DFT results

According to MACE-MPA-0 (machine-learned potential), AuCuAl$_{4}$ [Cccm] has a volume of 16.3 Å³ per atom.
According to MACE-MPA-0 (machine-learned potential), T′-neodymium cuprate [I4/mmm] has a volume of 13.9 Å³ per atom. In the lab, it shows a volume of 13.53 Å³/atom (diffraction).
According to PBE+rVV10L, ScGe2SbTe5 [P3m1] (remark: doubtful: it includes the strain energy of another functional's geometry) has a formation energy of -0.39 eV per atom.
At the DFT (PBE) level, rutile SnO2 [P42/mnm] (+2% biaxial strain in the (001) plane) shows a volume of 13.0 Å³ per atom. When unstrained SnO2 (P42/mnm) is measured, the volume is 11.91 Å³/atom (diffraction).
According to DFT (r2SCAN), LiV2O4 [Fd-3m] (-0.75% biaxial strain in the (001) plane) has a density of states within about 0.4 eV of the Fermi level of 0.330 states/eV per atom, a spin polarisation near the Fermi level of 92.74 %, a largest spin moment on one atom of 1.425 μB, an energy relative to the unstrained cell of 1.007 meV/atom and a mean in-plane stress, positive in tension of -1.790 GPa.
According to LAK, PbSi3Ge4 [Amm2] (remark: doubtful: it includes the strain energy of another functional's geometry) has a formation energy of 0.18 eV per atom.
At the SevenNet-l3i5 (machine-learned potential) level, cubic Rb3Bi [Fm-3m] shows a volume of 47.9 Å³ per atom.
At the DFT (PBE) level, Zn$_{2}$In$_{2}$O$_{5}$ [P6$_{3}$/mmc] shows a lattice constant a of 3.477 Å, a lattice constant c of 23.17 Å, a density of 6.030 g/cm³ and a mean distance to the nearest neighbour of 2.043 Å. Experiment gives it a = 3.376, c = 23.15 Å ((1,2)-type).